{"compound": "monoclinic CoRb2I4", "space_group": "P21/m", "method": "r2SCAN+U+rVV10", "enthalpy of formation [eV/atom]": -1.13}
{"compound": "Rb3Ho3HfS8", "space_group": "R-3m", "method": "r2SCAN+rVV10 shifted to the HSE06 gap", "n_⊥c (λ = 589 nm)": 2.36, "c-axis refractive index at 589 nm": 2.19}
{"compound": "monoclinic GaAgCa4", "space_group": "C2/c", "method": "r2SCAN", "bare Drude plasma energy [eV]": 2.60, "minimum principal-axis bare plasma energy ħω_p,min [eV]": 2.24, "energy of the lowest plasmon mode [eV]": 10.11, "localised surface plasmon Q factor (−ε_1/ε_2) for 633 nm light": 1.0, "solar energy absorption of an opaque layer [%]": 33, "VLT (10 nm film) [%]": 46}
{"compound": "monoclinic C16H17NO4", "space_group": "P21", "method": "r2SCAN+rVV10", "nearest-neighbour bond length d(H–O) [angstrom]": 0.98, "nearest-neighbour bond length d(H–N) [angstrom]": 1.02, "nearest-neighbour bond length d(C–H) [angstrom]": 1.08, "nearest-neighbour bond length d(C–O) [angstrom]": 1.20, "nearest-neighbour spacing d(C–C) [angstrom]": 1.34, "nearest-neighbour bond length d(C–N) [angstrom]": 1.35}
{"compound": "monoclinic VSeBr", "space_group": "C2/m", "method": "r2SCAN+rVV10", "magnetic moment [μB/atom]": 0.67}
{"compound": "Ra2LaIrO6", "space_group": "Fm-3m", "method": "HSE06", "calculated minimum direct band gap [eV]": 1.25}
{"compound": "orthorhombic Ir2Ti", "space_group": "Cmmm", "method": "r2SCAN", "CIE 1976 lightness": 81, "CIE a*": 0.00, "colour coordinate b*": -2, "C*": 2}
{"compound": "gamma''-Ni3Nb", "method": "r2SCAN", "N_4d(E_F) of Nb in states/(eV·Nb atom)": 0.52, "N_3d(E_F) of Ni in states/(eV·Ni atom)": 0.25}
{"compound": "trigonal rubidium hexafluoroplatinate(IV) (Rb2PtF6)", "space_group": "P-3m1", "method": "r2SCAN shifted to the HSE06 gap", "n_⊥c (λ = 589 nm)": 1.61, "c-axis refractive index at 589 nm": 1.58, "observed": "refractive index = 1.542 (powder, at 589 nm, in the basal plane, grain immersion in white light), refractive index = 1.512 (powder, at 589 nm, along c, grain immersion in white light)"}
{"compound": "C12H14ClNO2S", "space_group": "P-1", "method": "r2SCAN+rVV10", "electron effective mass [m_0]": 6.30}
{"compound": "orthorhombic ruthenium metal (Ru)", "space_group": "Fmm2", "method": "r2SCAN", "enthalpy of formation [eV/atom]": 0.12}
{"compound": "Sr8Ga2Al", "space_group": "C2/m", "method": "r2SCAN", "volume [Å^3/atom]": 38.9}
{"compound": "TiPdAs", "space_group": "Pnma", "method": "HSE06", "calculated band gap E_g [eV]": 0.00}
{"compound": "orthorhombic PdRh3Ge2", "space_group": "Pmc21", "method": "r2SCAN", "N(E_F) [per eV per atom]": 0.61}
{"compound": "Cs2NiF5", "space_group": "P4/mmm", "method": "r2SCAN+U shifted to the HSE06 gap", "energy at which direct absorption first reaches 1 per micrometre [eV]": 4.57, "calculated energy difference ΔE (absorption onset minus band gap) [eV]": 0.90, "energy at which direct absorption first reaches 10 per micrometre [eV]": 5.17, "direct-transition absorption coefficient α(589 nm) [per μm]": 0.00, "ideal solar cell efficiency for a 0.5 μm thick absorber with direct absorption only [%]": 0.0}
{"compound": "rhombohedral Cu6PS5Br", "space_group": "R3c", "method": "r2SCAN", "electron effective mass [m_0]": 0.59}